Benchmark for Al2O3 (C2/m)

Band gap. Calculations give 5.95 eV with r2SCAN+U, 5.41 eV with DFT (r2SCAN), 6.47 eV with hybrid DFT (HSE06) and 8.19 eV with GW (G0W0@r2SCAN). Experiment gives 7.4 eV (θ).

Density. Calculations give 3.17 g/cm³ with DFT (r2SCAN) and 3.71 g/cm³ with r2SCAN+U. Experiment gives 3600 kg/m³, or 3.6 g/cm³ (θ, approximate value), 3.56 g/cm³ (θ, 293 K) and 3.69 g/cm³ (θ).

Volume. Calculations give 10.11 Å³/atom with DFT (r2SCAN) and 8.82 Å³/atom with r2SCAN+U. Measurements give 9.37 Å³/atom (diffraction).